Calculated properties

According to AM05, SrCuP in P63/mmc has a calculated E_gap of 0.00 eV.
At the r2SCAN level, BeAl2Te3Se in P1 (-3% uniaxial strain along [100]) shows a calculated E_gap of 2.05 eV.
At the PBEsol level, Ni2CuAl in P4/mmm shows a density of states within about 0.2 eV of the Fermi energy of 0.262 states/eV per atom, a Fermi-surface average of v_F of 4.327 10⁵ m/s, a Hill shear modulus of 90.50 GPa, a Young's modulus E in the Hill approximation of 234.2 GPa, an elastic tensor component C11 of 276.6 GPa and an elastic tensor component C12 of 125.0 GPa.
According to PBEsol, NaTlSe2 in P-6m2 has a frequency of the lowest Γ-point optical mode (negative values denote imaginary frequencies) of 60.07 1/cm.
According to r2SCAN, ZnSnF6 (zinc hexafluorostannate) in Fm-3m has a formation energy from the elements of -2.67 eV per atom.
According to PBEsol, InAl6N7 in R3m (+0.5% uniaxial strain along [0001]) has a V/N of 11.2 A^3/atom.
According to r2SCAN, MnP-type NiSi in Pnma has a bulk resistivity at room temperature of 9.0 μΩ cm. When it is measured, the resistivity is 10.5 μΩ cm (298 K).
At the LDA level, ZrPtGe in P-62m (remark: doubtful: it includes the strain energy of another functional's geometry) shows a formation energy from the elements of -1.01 eV per atom.
At the r2SCAN level, Ti3Mo3AgAl in R3 shows a V/N of 15.9 A^3/atom.
At the r2SCAN level, CaIrAs in P-6m2 shows a basal-plane resistivity scaling figure of merit (ρ_0λ) of 7.934 10⁻¹⁶ Ω m² and a ρλ figure of merit for c-axis transport of 31.36 10⁻¹⁶ Ω m².
At the PET-OMat-S (machine-learned potential) level, Ta8MnMo in P-1 shows a polycrystalline transverse sound velocity of 1.886 km s⁻¹ and an elastic-constant Debye temperature T_D of 244.9 K.
At the r2SCAN level, Ba2Bi3 in Immm (+1% biaxial strain in the (001) plane) shows a density of states within about 0.2 eV of the Fermi energy of 0.450 states/eV per atom, a strain energy of 2.024 meV atom⁻¹ and a mean in-plane normal stress in the tension-positive convention of 0.790 GPa.
At the r2SCAN level, CaZn3W4O16 in P2 (remark: doubtful: two programs disagree under PBEsol) shows a CBM effective mass of 2.15 m₀.
According to PBEsol, Ge7C in Amm2 (+1.6% biaxial strain in the (001) plane) has a V/N of 20.2 A^3/atom.
At the r2SCAN level, CsKAuP in P21/m (at 2 GPa) (remark: doubtful) shows an average ε_∞ of 6.544 and a n_∞ (orientational average) of 2.558.
At the r2SCAN level, In4PN2Sb in Pm shows a formation energy from the elements of -0.01 eV per atom.
According to r2SCAN, half-Heusler TiPdGe has a CBM effective mass of 1.18 m₀.
At the PBEsol level, MgOF in C2/m shows a formation energy from the elements of -2.56 eV per atom.
At the r2SCAN+rVV10 level, MgTiRuIr in F-43m (+2% biaxial strain in the (111) plane) shows a density of states within about 0.2 eV of the Fermi energy of 0.662 states/eV per atom, a Fermi-surface average of v_F of 4.629 10⁵ m/s, a strain energy of 11.77 meV atom⁻¹ and a mean in-plane normal stress in the tension-positive convention of 6.469 GPa.
According to HSE06, Ag6AsPS8 in Pm (remark: without LO-TO splitting) has a highest optical phonon frequency at Γ of 532 1/cm.
According to MVS, η-AuSn4 in Ccce (+1.5% uniaxial strain along [100]) has a density of states within about 0.2 eV of the Fermi energy of 0.377 states/eV per atom.
At the r2SCAN+rVV10 level, GeSe2 (germanium diselenide) in P63mc (-3% biaxial strain in the (0001) plane) shows a calculated E_gap of 0.00 eV. Experiment gives unstrained GeSe2 (amorphous) an optical gap of 2.2 eV (optical absorption).
At the r2SCAN level, GeSi3 in C2/m shows a calculated direct band gap of 1.070 eV.
At the DD-r2SCANH level, ScBrI2 in Cm shows a calculated E_gap of 4.62 eV.
According to r2SCAN+D4, SrO3 in Aea2 (+3% shear strain between [100] and [010]) has a strain energy of 1.305 meV atom⁻¹ and a shear stress component of 0.989 GPa.
According to Stillinger-Weber (force field), ordered Hg0.5Zn0.5S0.5Se0.5 in R3m has a frequency of the lowest Γ-point optical mode (negative values denote imaginary frequencies) of 40.61 1/cm.
According to PET-OMat-S (machine-learned potential), LaPd4Zn in Cmmm (-4.5% biaxial strain in the (100) plane) (remark: without LO-TO splitting) has a highest optical phonon frequency at Γ of 265 1/cm.
According to PET-OMat-S (machine-learned potential), ZrAuAl in P63mc has a V/N of 18.9 A^3/atom.
At the HSE06 level, Cr6O in P-31m shows a frequency of the lowest Γ-point optical mode (negative values denote imaginary frequencies) of 83.17 1/cm.
According to r2SCAN, CaCo2SiSb in I4mm (-2.4% biaxial strain in the (001) plane) (remark: without LO-TO splitting) has a highest optical phonon frequency at Γ of 412 1/cm.
At the PET-OMAD-S (machine-learned potential) level, BaSb2O6 (barium antimonate) in P4/mmm (+1% biaxial strain in the (001) plane) shows a V/N of 14.4 A^3/atom. In the lab, unstrained BaSb2O6 (P-31m) shows a volume of 15.59 Å³/atom (294 K, diffraction).
According to PBEsol, Pb4CdSTe4 in R-3m (at 8 GPa) has a frequency of the lowest Γ-point optical mode (negative values denote imaginary frequencies) of 42.24 1/cm.